Formula & Space group & Case & measured & Method & Volume [Å³ per atom] \\
\hline
calcite CaCO3 & R-3c & - & volume 12.25 Å³/atom (295 K, diffraction) & DFT-LDA & 11.8 \\
Mo2SSeTe2 & P3m1 & - & - & rev-vdW-DF2 & 22.0 \\
δ-Al3Pd2 & - & - & - & EAM (force field) & 17.7 \\
NbW & #65 & uniaxial [010] strain of -1.5% & - & r²SCAN & 16.7 \\
BiCs2O4Sb & #5 & - & - & PET-OMat-S+D3(BJ) (machine-learned potential) & 24.1 \\
BaPbTi2O6 & P4mm & - & - & r²SCAN & 12.7 \\
Al2As3Ga3N2 & #160 & uniaxial [0001] strain of -0.75% & - & MACE-MPA-0 (machine-learned potential) & 18.2 \\
HfZrN2 & P-6m2 & -1.5% biaxial strain in the (0001) plane & - & GGA-PBE & 11.7 \\
AlBi2O6Ru & #148 & - & - & MACE-MPA-0 (machine-learned potential) & 12.1 \\
Ge2SbScTe5 & #156 & - & - & DFT-LDA & 27.8 \\
CdO4Sn3 & #12 & - & - & rev-vdW-DF2 & 17.3 \\
rock-salt GeSe & #225 & - & GeSe (Pnma): volume 22.57 Å³/atom (diffraction) & r²SCAN+rVV10 & 21.9 \\